Computed values

r2SCAN meta-GGA run on Cu2NaNbS4 (P-42m) finished: formation enthalpy = -0.90 eV atom⁻¹
r²SCAN+D4 run on demicheleite-(Cl) (bismuth sulfochloride) finished: V/N = 26.1 A^3/atom [measured: volume 25.33 Å³/atom (diffraction)]
r2SCAN meta-GGA run on LaBiOS2 (P21/m) finished: electronic dielectric constant = 10.22
r²SCAN+rVV10 run on I6K2MgPb (P312) finished: mass per unit volume = 4.27 g/cm3, energy above the lowest-energy combination of other phases = 52 meV atom⁻¹, crystal binding energy relative to isolated atoms = 2.76 eV atom⁻¹
anisotropic Eliashberg theory in r²SCAN run on InNTi2 (R-3m) finished: Tc within anisotropic Migdal-Eliashberg theory at the r2SCAN level = 6.9 K [measured: InNTi2 (Cr2AlC type, P63/mmc): superconducting temperature 7.3 K (polycrystal, resistivity)]
HSE06 hybrid DFT run on Nb9O21(PO4) (I-4) finished: calculated minimum direct band gap = 3.88 eV
HSE06+D3 run on wurtzite indium antimonide finished: electronic dielectric constant = 12.24, minimum optical phonon frequency at q = 0 = 29 cm-1, maximum phonon frequency ω_max at Γ (with NAC) = 201 cm-1 [measured: InSb (F-43m): electronic permittivity 15.68 (300 K, THz-TDS and far-FTIR reflectivity)]
r2SCAN meta-GGA run on AgInLiMg (F-43m) finished: ratio of the second-largest to the largest principal plasma energy = 1
r²SCAN, from the optical spectrum run on CaPb (P4/mmm) finished: plasma frequency of the conduction electrons = 6.39 eV
PBEsol, quasi-harmonic to first order run on tantalum diantimonide (C2/m) finished: average α_L (PBEsol, 300–1000 K) = 7.9 10⁻⁶/K, average linear thermal expansion coefficient at 300 K (PBEsol) = 7.7 10⁻⁶/K, thermodynamic Gruneisen parameter γ_th from PBEsol at T = 300 K = 1.41
r²SCAN+rVV10 run on Hf2Zr2B2Cl3 (P-3m1) finished: formation enthalpy = -1.39 eV atom⁻¹
r²SCAN+rVV10 run on AcNO2Zr (Pnma) finished: total magnetic moment per atom = 0.00 Bohr magnetons per atom
r2SCAN meta-GGA run on Na2Th2P3F (R3m) finished: static relative permittivity = 25.9
r²SCAN+D4 run on CuS2Sc (P3m1) finished: mass per unit volume = 4.00 g/cm3, energy above the lowest-energy combination of other phases = -30 meV atom⁻¹
HSE06 hybrid DFT run on BiO2Rb (C2/c) finished: static relative permittivity = 12.0
r2SCAN meta-GGA run on AgBi2Na2 (Amm2) finished: formation enthalpy = -0.26 eV atom⁻¹
r²SCAN+rVV10 run on Hg3I2Te2 (I212121) finished: V/N = 35.4 A^3/atom [measured: Hg3I2Te2 (C2/c): volume 34.77 Å³/atom (diffraction)]
r2SCAN meta-GGA run on B4GaTa3 (P-6m2) finished: formation enthalpy = -0.66 eV atom⁻¹
a learned potential, harmonic, on a structure that the potential relaxed and DFT didn't run on Au4KTl4 (P42/nmc), element: K finished: wavenumber of the lowest-lying q = 0 optical phonon computed with an ML potential (negative for an unstable mode) = -24 cm-1, highest zone-centre mode wavenumber from an ML force field neglecting LO/TO splitting = 157 cm-1, minimum phonon frequency over cell-doubling q-points with a machine-learned interatomic potential (negative values denote imaginary frequencies) = -18 cm-1, imaginary soft-mode frequency from an ML potential (most negative value, 0 if none) = -24 cm-1, highest phonon frequency from a machine-learned interatomic potential = 157 cm-1
r2SCAN meta-GGA run on GaSe6Sn2Tl (P1) finished: electronic dielectric constant = 7.08
r²SCAN+rVV10 run on As3LaSn2Sr (R3m) finished: V/N = 28.2 A^3/atom
r2SCAN meta-GGA run on B6Rh2Ru4Ta3 (P1) finished: formation enthalpy = -0.57 eV atom⁻¹
r2SCAN meta-GGA run on Be4BrF6I (Cm) finished: mass per unit volume = 2.71 g/cm3, crystal binding energy relative to isolated atoms = 4.76 eV atom⁻¹
r²SCAN+rVV10 run on SeTa2 (P4/nmm) finished: mass per unit volume = 12.94 g/cm3, crystal binding energy relative to isolated atoms = 7.00 eV atom⁻¹, density of states at the Fermi energy = 0.621 per eV per atom